First-principles data

| formula | symmetry | system | functional | remark | electron work function [eV] | experimental value |
|---|---|---|---|---|---|---|
| ReMoS4 | Pm, monoclinic | two-dimensional (2D) nanosheet, 2-layer | PBE+D3(BJ) | - | 4.42 | - |
| WGeSn | C2/m, monoclinic | (1 0 0) facet, 8.6 Å slab | PBEsol | - | 4.47 | - |
| PdBi | P63/mmc, hexagonal | (11-20) facet, 6.4 Å slab | PBEsol | - | 4.42 | - |
| C54 titanium disilicide | Fddd, orthorhombic | (1 0 0) facet, 3.6 Å slab | LDA | - | 4.12 | TiSi2 (Fddd): work function 3.95 eV |
| Cu2Co | I4/mmm, tetragonal | (0 0 1) facet, 22.5 Å slab | PBE | - | 4.54 | - |
| B20 NiSi | P213 | (001) surface, 8.9 Å film | PBEsol | - | 4.80 | NiSi (Pnma): work function 4.7 eV |
| CrSn2 | P6422 | (0001) surface, 7.4 Å film | LDA | - | 4.39 | - |
| TiZrHfN3 | P3m1, trigonal | (11-20) facet, 4.7 Å slab | r2SCAN | - | 3.14 | - |
| NbReGe4 | C2/m | (100) surface, 8.3 Å film | PBEsol | - | 4.67 | - |
| MnS2 (manganese disulphide) | Pa-3, cubic | (0 0 1) facet, 10.9 Å slab | PBEsol | - | 4.98 | - |
| beta-ZrSi | Cmcm | (010) surface, 14.8 Å film | PBE | - | 3.17 | - |
| FePtSi2 | P21 | (001) surface, 9.4 Å film | WC | doubtful | 4.90 | - |
| Al4CuPt | P4/mmm, tetragonal | (1 0 1) facet, 10.1 Å slab | PBEsol | - | 4.12 | - |
| FeB-type hafnium monosilicide | - | (1 0 0) facet, 10.3 Å slab | r2SCAN | - | 2.71 | - |
| MoWSi4 | Cmmm, orthorhombic | (0 1 0) facet, 3.9 Å slab | PBEsol | - | 4.49 | - |
| NiAl (nickel monoaluminide) | R-3m, rhombohedral | (10-10) facet, 5.5 Å slab | PBEsol | - | 4.43 | NiAl (Pm-3m): work function 4.8 eV (single crystal, (110) face) |